With r2SCAN meta-GGA, we obtain for Sr3In2O6 [I4/mmm] (+0.75% biaxial strain in the (001) plane) an atomic volume of 16.0 Å3/atom.

Calculations on Fe3Ir [P4/mmm] (+2.4% biaxial strain in the (001) plane) with PET-OMat-S (machine-learned potential) yield an atomic volume of 13.1 Å3/atom.

Calculations on tantalum phosphide (TaP) [I4_1md] with r2SCAN meta-GGA yield an atomic volume of 15.7 Å3/atom.

With PET-OMAD-S (machine-learned potential), we obtain for In5PAs3Sb [Imm2] an atomic volume of 28.8 Å3/atom.

Calculations on lutetium(III) iodide (LuI3) [P6_3/m] with r2SCAN+D3(BJ) yield an atomic volume of 42.9 Å3/atom.

Calculations on NiTaNb2W4 [C2/m] (-1% biaxial strain in the (001) plane) with DFT (PBEsol) yield an atomic volume of 15.6 Å3/atom.

Calculations on C6H12Se2 [P-1] (at 1 GPa) with rVV10 yield an atomic volume of 9.6 Å3/atom.

Calculations on CrCo7 [P4/mmm] with r2SCAN meta-GGA (remark: doubtful) yield an atomic volume of 11.2 Å3/atom.

With HSE06 hybrid DFT, we obtain for Mn5Ru [Amm2] (remark: doubtful: it relaxed to a cell whose proportions differ from the given one's by over 8%) an atomic volume of 10.8 Å3/atom.

Calculations on MoCo2Al3 [P4/mmm] with SevenNet-0 (machine-learned potential) (remark: doubtful: it relaxed to a cell whose proportions differ from the given one's by over 8%) yield an atomic volume of 13.0 Å3/atom.

With DFT (PBEsol), we obtain for AgLiIn2Te4 [I-4] an atomic volume of 32.7 Å3/atom.

Calculations on α-CF4 [C2/c] (at 1.5 GPa) with DFT-LDA yield an atomic volume of 10.2 Å3/atom. In experiments on CF4 (C2/c) at ambient pressure, the volume is 13.32 Å³/atom (diffraction).

With MACE-MPA-0 (machine-learned potential), we obtain for MnBeSeTe [P3m1] an atomic volume of 24.1 Å3/atom.

Calculations on ZrSn3S4Te4 [C2] with MACE-MPA-0 (machine-learned potential) yield an atomic volume of 29.5 Å3/atom.

With SevenNet-0 (machine-learned potential), we obtain for HfZrNb6N8 [Fmmm] an atomic volume of 11.4 Å3/atom.

With HISS, we obtain for LuMn2Sn2 [I4/mmm] (remark: not the ground state) an atomic volume of 23.3 Å3/atom.

With DFT (PBEsol), we obtain for indium monosulfide (InS) [I4/mmm] (at 1.5 GPa) an atomic volume of 21.2 Å3/atom. Experimentally, InS (Pnnm) at ambient pressure has a volume of 23.29 Å³/atom (diffraction).

With r2SCAN meta-GGA, we obtain for CaOF [C2/m] (+2.4% biaxial strain in the (001) plane) an atomic volume of 13.4 Å3/atom.

Calculations on NaNbWO6 [P-42_1m] (+1% biaxial strain in the (001) plane) with HSE06 hybrid DFT yield an atomic volume of 12.6 Å3/atom.

With MACE-MPA-0+D3(BJ) (machine-learned potential), we obtain for In3AlAs2Sb2 [P-4m2] an atomic volume of 29.8 Å3/atom.

With DFT (PBEsol), we obtain for BaSrCa4P2Bi2 [I4mm] an atomic volume of 35.4 Å3/atom.

Calculations on InSb [Cmcm] with r2SCAN meta-GGA yield an atomic volume of 28.8 Å3/atom. In experiments on InSb (F-43m), the volume is 33.85 Å³/atom (diffraction).

With r2SCAN meta-GGA, we obtain for MnCoIn [I4mm] an atomic volume of 15.2 Å3/atom.

Calculations on Mo3Ni2AgAl15 [Cm] with EAM (force field) (remark: doubtful: it relaxed to a cell whose proportions differ from the given one's by over 8%) yield an atomic volume of 16.3 Å3/atom.

Calculations on Y3HfO [Pm-3m] with MS-PBEl yield an atomic volume of 22.6 Å3/atom.

With r2SCAN meta-GGA, we obtain for ordered In0.75Ga0.25Sb [I-42m] an atomic volume of 33.5 Å3/atom.

Calculations on Ge2SnSi3C6 [P1] with SOGGA yield an atomic volume of 12.0 Å3/atom.

With EAM (force field), we obtain for aluminum (Al) an atomic volume of 16.6 Å3/atom. As measured, it has a volume of 16.41 Å³/atom (diffraction).

With WC, we obtain for ordered ZnS0.2Te0.8 [I-4] an atomic volume of 26.7 Å3/atom.

Calculations on IrSeBr [Pmmn] (at 2 GPa) with r2SCAN+rVV10 yield an atomic volume of 22.1 Å3/atom.

With PET-OMAD-S (machine-learned potential), we obtain for WIrO4 [Cmmm] (-0.5% biaxial strain in the (100) plane) an atomic volume of 10.9 Å3/atom.

With DFT (PBEsol), we obtain for LaMnO3 [Pm-3m] an atomic volume of 11.4 Å3/atom. When LaMnO3 (Pnma) is measured, the volume is 12.14 Å³/atom (diffraction).